Task: estimate the PBEsol result for CrMo2N4Ta (P-6m2, hexagonal) (ε_[11-20] = -1.5%, uniaxial).
Answer: volume 9.5 Å³ per atom

Task: estimate the PBE result for NiW5 (Cmmm, orthorhombic) (at a pressure of 7.5 GPa).
Answer: volume 15.0 Å³ per atom

Task: estimate the PBE+U result for Cu5EuSn (P6_3/mmc, hexagonal).
Answer: volume 16.6 Å³ per atom

Q: What does PBEsol give for Al2InSb3 (P3m1, trigonal)?
A: The volume is 31.0 Å³ per atom.

Q: What does PBE+D3(BJ) give for S4VW (P-6m2, hexagonal)?
A: The volume is 17.0 Å³ per atom.

Q: What does SevenNet-0 (machine-learned potential) give for HINaRb (P4mm, tetragonal) (ε_[001] = +1%, uniaxial)?
A: The volume is 35.6 Å³ per atom.

Task: estimate the LDA result for antifluorite Rb2Se (Fm-3m, cubic) (at a pressure of 4 GPa).
Answer: volume 33.7 Å³ per atom
As measured, Rb2Se (Fm-3m) at ambient pressure has a volume of 42.97 Å³/atom (diffraction).

Q: What does SevenNet-l3i5 (machine-learned potential) give for As2In4PSb (R3m, rhombohedral)?
A: The volume is 30.6 Å³ per atom.

Task: estimate the PBEsol result for ordered In0.2Al0.8Sb (R3m, rhombohedral) (at a pressure of 3 GPa).
Answer: volume 28.8 Å³ per atom

Q: What does PET-OMat-S+D3(BJ) (machine-learned potential) give for AlAsBN (P-6m2, hexagonal) (ε_[11-20] = +2%, uniaxial)?
A: The volume is 15.0 Å³ per atom.

Task: estimate the CHGNet 0.3.0+D3(BJ) (machine-learned potential) result for cubic BaO3Sn (ε_[001] = -1%, uniaxial).
Answer: volume 14.3 Å³ per atom
Experiment gives unstrained BaO3Sn (Pm-3m) a volume of 13.87 Å³/atom (diffraction).

Q: What does PBE give for cubic BaZrO3 (Pm-3m) (+1% biaxial strain in the (111) plane)?
A: The volume is 15.3 Å³ per atom.
In the lab, unstrained BaZrO3 (Pm-3m) shows a volume of 14.73 Å³/atom (diffraction).